BiF5 (I4/m): calculated and measured properties

Volume: calculated: PBE+D3(BJ) 15.62 Å³/atom; hybrid DFT (HSE06) 18.28 Å³/atom; rev-vdW-DF2 15.46 Å³/atom; r2SCAN+D3(BJ) 14.45 Å³/atom; r2SCAN+D4 14.47 Å³/atom; SevenNet-0+D3(BJ) (machine-learned potential) 15.91 Å³/atom; PET-OMat-S+D3(BJ) (machine-learned potential) 15.67 Å³/atom; r2SCAN+rVV10 14.05 Å³/atom; CHGNet 0.3.0+D3(BJ) (machine-learned potential) 15.79 Å³/atom; PBE+D3 15.74 Å³/atom; DFT (r2SCAN) 14.97 Å³/atom | lab: 15.26 Å³/atom (diffraction)
Highest zone-center phonon (calculated without LO-TO splitting): calculated: r2SCAN+rVV10 598 cm⁻¹; r2SCAN+D3(BJ) 598.3 cm⁻¹; hybrid DFT (HSE06) 621 cm⁻¹; PBE+D3(BJ) 559.5 cm⁻¹ | lab: 618 cm⁻¹ (powder, 293 K, infrared spectroscopy)
Lattice constant c: calculated: PBE+D3(BJ) 4.336 Å | lab: 4.229 Å (diffraction); 4.23 Å (tetragonal)
Density: calculated: DFT (r2SCAN) 5.62 g/cm³; PBE+D3(BJ) 5.228 g/cm³; hybrid DFT (HSE06) 4.6 g/cm³; r2SCAN+D4 5.81 g/cm³; rev-vdW-DF2 5.44 g/cm³; r2SCAN+rVV10 5.99 g/cm³ | lab: 5400 kg/m³, or 5.4 g/cm³ (298 K); 5.55 g/cm³ (298 K)
Lattice constant a: calculated: PBE+D3(BJ) 6.63 Å | lab: 6.565 Å (tetragonal); 6.581 Å (diffraction)